DFT results

| crystal | symmetry | method | remark | computed band gap [eV] | measured |
|---|---|---|---|---|---|
| CoRuSi3 | P-4c2 | DFT-HSE06 | - | 0.00 | - |
| MgBeGeO4 | Pnma | DFT-HSE06 | - | 6.18 | - |
| Rb2PbO3 | Cmc21 | HSE06+D3 | - | 2.91 | - |
| CaDy3CrMn3B16 | Pm | DFT-r2SCAN | 4f levels left out | 0.00 | - |
| Ca3Ta4O12F2 | R-3m | DFT-HSE06 | - | 5.09 | - |
| NiPtO3 | R-3 | DFT-HSE06 | - | 3.58 | - |
| CuHg2InS4 | I-42m | DFT-HSE06 | - | 0.76 | - |
| gadolinium orthoaluminate perovskite | Pnma | DFT-HSE06 | - | 6.83 | optical gap = 7.08 eV (host exciton energy) |